Calculated properties

formula; symmetry; system; experimental value; functional; remark; volume per atom [A^3/atom]
ordered GaAs₀.₂₅P₀.₂₅Sb₀.₅; I4̄; -; -; DFT-HSE06; -; 25.0
Al1 Rb1 Te2; C2/c; -; -; DFT-r2SCAN; -; 39.4
NbMo4Pt2Cu; P-4m2; -; -; DFT-HSE06; -; 15.2
Al2 Co3 V1; P4/mmm; +2.4% [001] uniaxial strain; -; HISS; doubtful; 12.3
chalcopyrite CuGaSe2; I-42d; +0.75% biaxial strain in the (110) plane; unstrained CuGaSe2 (I-42d): volume = 21.76 Å³/atom (293 K, diffraction); DFT-r2SCAN; -; 22.0
Tl2SCl6; Fm-3m; -; -; LAK; -; 26.7
ordered Ga₁.₅Al₀.₅NSb; Cmm2; -; -; DFT-HSE06; -; 18.5
As2 Au1 In3 Te2; P4̄m2; at 8 GPa; -; HISS; -; 27.2
Ag1 Ca2 In1; Fm3̄m; -; -; OFR2; -; 26.0
SnCl4; P-43m; -; -; rev-vdW-DF2; doubtful: two programs disagree under rev-vdW-DF2; 29.9
TiSnS2Se2; Pm; -; -; r²SCAN+D3(BJ); -; 23.0
ordered Mg₀.₂₅Cd₀.₇₅At₂; I4̄2m; -; -; rVV10; -; 43.9
Ti2 V1; P3̄m1; -; -; DFT-PBEsol; -; 15.2
Cd4 S1 Se2 Te3 Zn2; P1; -; -; MACE-MPA-0 (machine-learned potential); -; 30.1
S2 Zr1; R3̄m; biaxial ε_∥ = +1%, (0001) plane; -; PET-OMAD-S+D3(BJ) (machine-learned potential); -; 20.9
Ca4Co; Pm-3m; -; -; SCAN+rVV10; -; 33.6
Ag1 Sn3 Sr1; I4mm; -; -; DFT-r2SCAN; -; 28.1
TiTa2Nb3N6; P3m1; -; -; DFT-PBEsol; -; 10.5
Hf1 Se2 Te2 V1; P6̄m2; -; -; optB88-vdW; -; 25.5
Na1 O5 P1 Zr1; C2/c; -; -; SevenNet-l3i5 (machine-learned potential); -; 13.4
Au3 Hf1 Na1 Te4; P4̄3m; -; -; MS1; -; 30.1
ordered Hg₀.₂Cd₀.₈S₀.₄Te₀.₆; R3m; -; -; DFT-r2SCAN; -; 31.1
As1 Ba2 In2 P3 Sr1; Cm; -; -; DFT-r2SCAN; -; 28.9
Cl3 H1 Rb4; Cmmm; at 2 GPa; -; DFT-PBEsol; -; 30.0
In3 Sn1; Pmmn; -; -; PET-OMAD-S (machine-learned potential); doubtful: it relaxed to a cell whose proportions differ from the given one's by over 8%; 25.9
Se1 Sn1; Fmm2; -; Se1 Sn1 (Fm-3m): volume = 27.27 Å³/atom (diffraction); vdW-DF3-opt2; doubtful; 28.7
Zn2Sn2SSe2Te; Pmm2; -; -; DFT-PBEsol; -; 22.9
Na2Ni3; C2/m; -; -; SOGGA; -; 16.5
Cs2 O3 Sn2; R3̄m; -; Cs2 O3 Sn2 (Pnma): volume = 26.63 Å³/atom (diffraction); DFT-HSE06; -; 26.6
2H-WSe₂; -; -1% [0001] uniaxial strain; unstrained WSe2 (P63/mmc): volume = 20.15 Å³/atom (diffraction); r²SCAN+D3(BJ); -; 20.4
Sr2MgBN3; P4/mmm; -; -; r²SCANh; -; 15.8
Cl1 Cs1 Na1 O2; Cm; -; -; DFT-r2SCAN; -; 22.8